Compound  Space group  System  Functional  Remark  Result  measured
triclinic ordered Sc0.5In0.5N  P-1, No. 2  -  r2SCAN meta-GGA  -  lattice constant a 3.248 Å; lattice constant b 5.619 Å; lattice constant c 8.568 Å  -
MnP-type palladium monosilicide  Pnma, No. 62  Au-on-Pd substitution (Au_Pd), 1 of 16 replaced  PET-OMat-S (machine-learned potential)  -  substitution energy 1.4 eV  -
rhombohedral BiNbC2  R3m, No. 160  -  r2SCAN+rVV10  -  computed smallest direct gap 1.105 eV  -
orthorhombic VCoSi  Pnma, No. 62  (100) surface plane, film thickness 8.9 Å  DFT (PBE)  -  surface energy 3.1 J/m²  -
Nb2MoSi6  C222  -  r2SCAN meta-GGA  -  lattice constant a 4.716 Å; lattice constant b 8.255 Å; lattice constant c 6.532 Å; density 5.881 g/cm³; mean distance to the nearest neighbour 2.551 Å; shortest distance between two atoms 2.535 Å  -
rhombohedral SnPbSTe  R3m, No. 160  (11-20) surface plane, film thickness 8.8 Å  DFT-LDA  -  computed smallest direct gap 0.798 eV  -
orthorhombic CsI3 (cesium triiodide)  Pnma, No. 62  -  DFT (PBEsol)  -  lattice constant a 10.84 Å; lattice constant b 6.796 Å; lattice constant c 10.10 Å  a = 11.09, b = 6.86, c = 9.98 Å (diffraction, on the paper's own axes)
orthorhombic SnGeSeTe  Pmc21, No. 26  sheet, 3L  rev-vdW-DF2  doubtful  electron affinity 3.7 eV  -
monoclinic ZrS2 (zirconium disulfide)  P21/c, No. 14  (001) surface plane, film thickness 15.6 Å  DFT (PBE)  -  electron affinity 4.5 eV  -
tetragonal CuSnO2  P4mm, No. 99  sheet, 4L  PBE+U  doubtful  density of states within about 0.2 eV of the Fermi level 0.326 states/eV per atom  -
MnSe2  Pa-3  -  r2SCAN meta-GGA  not the ground state  magnetic moment 1.0 μB per atom  MnSe2 (P-3m1): saturation moment per atom 1.3 μB (monolayer, film, approximate, MBE-grown on GaSe-seeded GaAs)
monoclinic KH2OBr3  Pc, No. 7  neutral Br vacancy defect (Vac_Br) (site 3 of 3), simulation box of 28 atoms  HSE06@PBE  -  computed gap between filled and empty levels 2.026 eV; net spin moment of the cell 1 μB; largest spin moment on one atom 0.323 μB  -
GeCrTe3  -  neutral Te vacancy defect (Vac_Te) in a sheet, simulation box of 30 atoms  r2SCAN meta-GGA  doubtful  electron affinity 5.2 eV  -
BiSbSeTe2  Cm  (010) surface, 8.5 Å film  TPSS  doubtful: it includes the strain energy of another functional's geometry  surface energy 0.3 J/m²  -
SnSi3  C2/m  (110) surface, 11.6 Å film, hydrogen-capped  DFT (PBEsol)  -  surface energy relative to the bulk and H2 molecules 0.251 J/m²  -
rhombohedral Pt3PdBiSb7  R3, No. 146  -  DFT (PBE)  -  volume 24 Å³ per atom  -